Computed values

When tetragonal MnFeNi2 [I-4m2] is calculated with DFT-PBEsol, the theoretical band gap is 0.00 eV.

We ran CHGNet 0.3.0 (machine-learned potential) on tetragonal Pb2STe [P4/nmm] and found that its volume per atom is 32.0 Å^3/atom.

When hexagonal NbMo3N4 [P-6m2] (biaxially strained by -0.5% in the (0001) plane) is calculated with PET-OMat-S (machine-learned potential), the ΔE vs. the undeformed cell is 0.981 meV/atom and the avg. in-plane stress (+ = tension) is -3.088 GPa.

When orthorhombic Mg6CdZnSe8 [Cmmm] (biaxially strained by -0.5% in the (100) plane) is calculated with CHGNet 0.3.0 (machine-learned potential), the ΔE vs. the undeformed cell is 0.263 meV/atom and the avg. in-plane stress (+ = tension) is -0.409 GPa.

When a sheet of Ga2Te2ClI (+1.5% biaxial strain in its plane) is calculated with HSE03 (remark: doubtful), the VBM depth below vacuum is 6.61 eV.

We ran r²SCAN+rVV10 on trigonal Ge2BiGaTe5 [P3m1] (under uniaxial strain of +1% in the [1-100] direction) and found that its cell length a is 4.182 Å, its cell length c is 17.57 Å and its ρ_calc is 6.695 g/cm^3.

We ran HSE06@PBE on cubic RbGaO2 [Fd-3m] (at 5 gigapascals) and found that its theoretical direct band gap is 4.613 eV.

When orthorhombic GeSi2C2Sn [Imm2] (biaxially strained by +1.5% in the (010) plane) is calculated with DFT-r2SCAN, the cell length a is 3.160 Å, the b lattice parameter is 11.33 Å, the cell length c is 5.048 Å, the ρ_calc is 4.988 g/cm^3, the ⟨d_NN⟩ is 2.053 Å and the shortest Sn–neighbor distance in the first coordination shell is 2.393 Å.

When B2 WMo [Pm-3m] is calculated with PET-OMat-S (machine-learned potential), the volume per atom is 16.0 Å^3/atom.

We ran PBE+D3(BJ) on AgInCl4 [C2/m] (+0.75% biaxial strain in the (100) plane) and found that its total (electronic + ionic) dielectric constant is 7.3.

We ran DFT-r2SCAN on tetragonal LiH2N [I-4] (at 2 gigapascals) and found that its electron band mass is 0.57 m₀.

We ran PET-OMat-S (machine-learned potential) on Co2Ni2SiGe [P-6m2] (at 2 GPa) and found that its volume per atom is 11.2 Å^3/atom.

We ran DFT-PBEsol on EuBi3 [P4/mmm] (+0.75% biaxial strain in the (001) plane) (remark: doubtful: the k-mesh, or the interpolation on it, may be too coarse) and found that its ΔE vs. the undeformed cell is 0.454 meV/atom and its avg. in-plane stress (+ = tension) is 0.254 GPa.

We ran DFT-PBE on rock salt AgCl and found that its cell length a is 5.606 Å, its ρ_calc is 5.404 g/cm^3 and its ⟨d_NN⟩ is 2.803 Å. When it is measured, a = 5.55 Å (cubic) and the density is 5.56 g/cm³ (face centered cubic).

When monoclinic TiWAl6 [C2/m] is calculated with DFT-r2SCAN, the mean density of states in a window of roughly ±0.2 eV centred on E_F is 0.191 states/eV per atom.

When rutile WO2 [P42/mnm] is calculated with PW91, the volume per atom is 11.3 Å^3/atom. When WO2 (P21/c) is measured, the volume is 11.09 Å³/atom (diffraction).

When rhombohedral Ag3AsSe3 [R3c] is calculated with DFT-PBEsol, the volume per atom is 22.2 Å^3/atom. Experiment gives it a volume of 23.06 Å³/atom (diffraction).

When tetragonal W3NbGeSi7 [I4mm] is calculated with DFT-PBEsol, the mean density of states in a window of roughly ±0.4 eV centred on E_F is 0.231 states/eV per atom.

We ran vdW-DF-C09 on Ru4Rh2CoCuAl8 [Cmmm] and found that its mean density of states in a window of roughly ±0.4 eV centred on E_F is 0.392 states/eV per atom.

We ran DFT-PBE on trigonal SiSn [P-3m1] (remark: doubtful: it includes the strain energy of another functional's geometry) and found that its formation energy is 0.26 eV per atom.

We ran PW91 on tetragonal TiTaNb5N7 [I4mm] (at 2 gigapascals) and found that its volume per atom is 10.7 Å^3/atom.

When tetragonal NaAgHgTe2 [P-4m2] is calculated with PBE+D3(BJ), the formation energy is -0.22 eV per atom.

We ran DFT (LDA) on 1T-TiSe2 (biaxially strained by +1% in the (0001) plane) and found that its mean density of states in a window of roughly ±0.2 eV centred on E_F is 0.322 states/eV per atom and its average v_F is 4.044 10⁵ m/s.

We ran DFT-r2SCAN on orthorhombic Cd3MnTe4 [Pmm2] and found that its cell length a is 4.595 Å, its b lattice parameter is 9.197 Å, its cell length c is 6.488 Å, its ρ_calc is 5.466 g/cm^3, its ⟨d_NN⟩ is 2.787 Å and its shortest Te–neighbor distance in the first coordination shell is 2.741 Å.